First-principles data

Task: estimate the DFT (PBE) result for MnPd2Sb (P4/mmm) (opposite spins on successive (110) layers).
Answer: volume 17 Å³/atom
When MnPd2Sb (Fm-3m) is measured, the volume is 16.48 Å³/atom (diffraction).

Q: What does PBE+U give for BaFe2B2O7 (Cmcm)?
A: The volume is 13 Å³/atom.